Calculated properties

DFT (PBEsol) gives La2NiGaC (No. 123) an elastic constant C33 of 238.6 GPa, an elastic constant C44 of 34.96 GPa, a Drude plasma energy (mean over directions) of 3.645 eV, a Drude plasma energy (in the basal plane) of 3.198 eV, a Drude plasma energy (along c) of 4.405 eV and a resistivity times mean free path, ρλ (mean over directions) of 15.45 10⁻¹⁶ Ω m².

SevenNet-l3i5 (machine-learned potential) gives LaInOSe2 (No. 39) a volume of 23.5 Å³/atom.

DFT (PBEsol) predicts that cesium hafnium bromide (No. 166) has a static dielectric constant of 7.4.

mBEEF gives HfTiNbAu (P4mm) a calculated band gap of 0.00 eV.

DFT (PBEsol) gives K3RbTl4S4 (No. 156) a formation energy of -0.71 eV/atom.

DFT (PBEsol) gives Pb3SeTe2 (P-3m1) a formation energy of -0.42 eV/atom.

hybrid DFT (HSE06) gives Na2YAgIBr5 (No. 1) a shear modulus (Hill average) of 4.68 GPa, a Young's modulus (Hill average) of 12.46 GPa, a highest zone-centre vibration of the computed cell of 196.3 cm⁻¹, a Poisson's ratio (Hill average) of 0.332, a longitudinal speed of sound in a polycrystal of 2.217 km/s and a transverse speed of sound in a polycrystal of 1.113 km/s.

r2SCAN+D3(BJ) gives aluminum monosulfide (No. 42) a lowest optical phonon at the zone centre (negative if imaginary) of 86.07 cm⁻¹.

DFT (PBEsol) gives RuPdAs (No. 129) (remark: without LO-TO splitting) a highest zone-center phonon of 285 cm-1.

DFT-LDA predicts that AlBN2 (No. 160) (at a pressure of 6 GPa) has a volume of 7.8 Å³/atom.

DFT (r2SCAN) predicts that Ti3Pt (P63/mmc) has a calculated band gap of 0.00 eV. When Ti3Pt (Pm-3n) is measured, the band gap is 0 eV (a metal, no gap).

PET-OMAD-S (machine-learned potential) gives CdTe (Cmc21) a shear modulus (Hill average) of 13.02 GPa, a Young's modulus (Hill average) of 35.28 GPa, a Poisson's ratio (Hill average) of 0.355, a longitudinal speed of sound in a polycrystal of 3.152 km/s, a transverse speed of sound in a polycrystal of 1.496 km/s and an elastic Debye temperature of 154.3 K. Measurements on CdTe (F-43m) find a shear modulus of 14 GPa (polycrystal, 298 K) and a Young's modulus of 38 GPa (polycrystal, 298 K). Measurements on CdTe (phase not stated) find a Debye temperature of 158 K (low-temperature limit). Measurements on CdTe (zincblende, F-43m) find a Poisson's ratio of 0.41, a longitudinal speed of sound of 3.4 km/s (300 K) and a transverse speed of sound of 1.7 km/s (300 K).